Calculated properties

rhombohedral Sn3SiO8 in R-3, no. 148 was studied in PBEsol (remark: without LO-TO splitting), where its ω_max(Γ) equals 708 cm-1.
B4Al4N5P3 in Pm was studied in PBE, where its mean distance between the B site and its first-shell neighbors equals 1.668 Å.
Within PBE, a sheet of NiIBr (+4% biaxial strain in its plane) is found to have a largest atomic spin magnetic moment of 1.350 μ_B, an energy difference ΔE with respect to the unstrained lattice of 22.13 meV/atom and a mean normal membrane stress (tension positive) of 1.893 N/m.
Within SCAN, hexagonal TiRuP in P-62m, no. 189 (at 2 GPa) is found to have a N(E) within ~0.2 eV of E_F of 0.685 states/eV per atom.
dhcp aluminium was studied in r2SCAN, where its volume equals 15.9 A^3/atom. In the lab, Al (Fm-3m) shows a volume of 16.60 Å³/atom (diffraction).
Within PBE, trigonal MgZnO2 in P3m1, no. 156 is found to have a directionally averaged hole effective mass (harmonic mean) of 0.890 m₀.
Within PBE+D3(BJ), trigonal Mo2Se3Te in P3m1, no. 156 (-0.75% biaxial strain in the (0001) plane) is found to have a strain component in the direction normal to (0001) of 0.316 %.
rhombohedral tin monocarbide (SnC) in R3m, no. 160 (-0.75% biaxial strain in the (0001) plane) was studied in PBE, where its unit cell dimension a equals 3.568 Å, its unit-cell parameter c equals 44.18 Å, its crystallographic density D_x equals 6.686 g/cc, its mean NN distance equals 2.190 Å, its minimum first-shell coordination distance d_min of C equals 2.189 Å and its maximum first-shell bond length around carbon equals 2.205 Å.
Within PBEsol, trigonal MoSiC2 in P3m1, no. 156 (at 8 GPa) is found to have a volumetric change of -3.250 %.
tetragonal PdNi6Al in P4/mmm, no. 123 was studied in PBEsol, where its magnetization M equals 0.30 μB per atom.
Within PBEsol, cubic Zn4Te3S in P-43m, no. 215 (-2.4% biaxial strain in the (001) plane) is found to have a directionally averaged hole effective mass (harmonic mean) of 0.201 m₀, an energy difference ΔE with respect to the unstrained lattice of 7.393 meV/atom and an average of the two in-plane principal stresses (tension taken as positive) of -1.859 GPa.
Within PBEsol, tetragonal Y2PtZn in P4/mmm, no. 123 (remark: without LO-TO splitting) is found to have an ω_max(Γ) of 188 cm-1.
Within PBEsol, H2ZnSO5 in P-1 (-3.6% biaxial strain in the (100) plane, other dimensions held) is found to have an effective mass of electrons of 0.49 m₀.
Within PBEsol, Y2Re4SiGeC2 in Amm2 (+1.6% biaxial strain in the (001) plane) is found to have a N(E) within ~0.2 eV of E_F of 0.490 states/eV per atom, an energy difference ΔE with respect to the unstrained lattice of 7.933 meV/atom and an average of the two in-plane principal stresses (tension taken as positive) of 5.077 GPa.
cubic Sr2TiPbO6 in Fm-3m, no. 225 was studied in PBEsol, where its bulk elastic modulus equals 153 GPa.
rhombohedral BaSiN2 in R3m, no. 160 was studied in PET-MAD-S 1.6+D3(BJ) (machine-learned potential), where its lowest zone-center optical phonon frequency (negative if imaginary) equals 118.8 cm-1.
Within PBE+D3(BJ), monoclinic InAl3O6 in Cm, no. 8 (+0.5% biaxial strain in the (001) plane) is found to have an effective mass of electrons of 0.34 m₀.
tetragonal RbKHg2F6 in P4/mmm, no. 123 was studied in PBEsol, where its E_f equals -1.96 eV per atom.
NaInClI in P4/mmm was studied in PET-MAD-S 1.6 (machine-learned potential), where its E_f equals -1.21 eV per atom.
Within LDA+U, tetragonal NaKNiF4 in I4mm, no. 107 (+1.2% biaxial strain in the (001) plane) is found to have a magnetization M of 0.29 μB per atom.
Within GW (G₀W₀@PBE), hexagonal Mg4As2Te in P-6m2, no. 187 is found to have a calculated minimum vertical band gap of 1.628 eV.
Within LDA, cubic SnSi7 in P-43m, no. 215 is found to have a lowest zone-center optical phonon frequency (negative if imaginary) of 97.35 cm-1.
Within HSE06+D3(BJ), trigonal Te in P3121 (-0.75% biaxial strain in the (11-20) plane) is found to have a calculated minimum vertical band gap of 0.367 eV. In experiments on unstrained Te (hexagonal, P3121), the band gap is 0.33 eV.
Within LDA, monoclinic In2GaAlSb4 in Cm, no. 8 (+1.5% biaxial strain in the (001) plane) is found to have a volume of 31.3 A^3/atom.